Simulation summary

Compound; Space group; Case; Method; Remark; Result; measured
HfTa2MoC4; R3m, rhombohedral; -; MACE-MPA-0 (machine-learned potential); -; volume per atom 11.3 Å3/atom; -
KRbInNaCl6; F-43m, cubic; -; PBEsol; -; theoretical bandgap 3.14 eV; -
In2GaYN4; Pm, monoclinic; at a pressure of 1.5 GPa; GLLB-SC; -; electron band mass 0.16 m_e; -
tetragonal SrC2; I4/mmm; -; MACE-MPA-0 (machine-learned potential); without LO-TO splitting; maximum zone-center phonon frequency (no LO-TO splitting) 1876 cm⁻¹; highest zone-centre phonon = 1852 cm⁻¹ (Raman)
Fe2Co3Pt3; P-4m2, tetragonal; under uniaxial strain of -2.4% in the [001] direction; PBE; -; total magnetic moment per atom 1.49 Bohr magnetons per atom; -
Ba2TiTaO6; P4/mmm, tetragonal; under uniaxial strain of +1.6% in the [001] direction; PBE; -; DOS near EF (about ±0.2 eV) 0.238 states/eV per atom; -
MgNiPCl; I-4m2, tetragonal; -; MACE-MPA-0 (machine-learned potential); -; ΔHf -0.53 eV atom⁻¹; -
rhombohedral BiFeO3; R3c; +2.4% biaxial strain in the (0001) plane; PBEsol; -; "maximum local spin moment 3.641 Bohr magnetons; average in-plane stress (σxx + σyy)/2 (tensile > 0) 6.950 GPa"; unstrained BiFeO3 (rhombohedrally distorted perovskite, R3c): ordered moment = 4.11 μB (single crystal, for Fe)
Li3SbNi2O6; C2/c, monoclinic; -; SCAN; -; total magnetic moment per atom 0.33 Bohr magnetons per atom; -
NaCuH2Se2; Pccm; on the lattice of NaCuH2S2; PBE+D3(BJ); doubtful: it relaxed to a cell whose proportions differ from the given one's by over 8%; theoretical Eg^dir 1.525 eV; -
BaAg2SnS4; I222, orthorhombic; -; CHGNet 0.3.0 (machine-learned potential); -; volume per atom 25.9 Å3/atom; volume = 24.78 Å³/atom (diffraction)
ReO3; P6322, hexagonal; biaxial ε∥ = +1.5%, (0001) plane; RPBE; -; volume per atom 12.3 Å3/atom; unstrained ReO3 (Pm-3m): volume = 13.02 Å³/atom (diffraction)